First-principles data

## Sr2MnO4 (I4/mmm), -2% uniaxial strain along [110]
r2SCAN results
average volume per atom: 12.7 A^3/atom
experiment: unstrained Sr2MnO4 (I4/mmm): volume = 12.80 Å³/atom (diffraction)

## 4H-Ag (P63/mmc)
PET-OMat-S (machine-learned potential) results
average volume per atom: 17.8 A^3/atom
experiment: volume = 18.04 Å³/atom (diffraction)

## CHfNNb (R3m, rhombohedral), uniaxially strained by -1% along [0001]
PBE results
average volume per atom: 11.5 A^3/atom

## AgSiY (P-62m, hexagonal)
PBEsol results
average volume per atom: 19.3 A^3/atom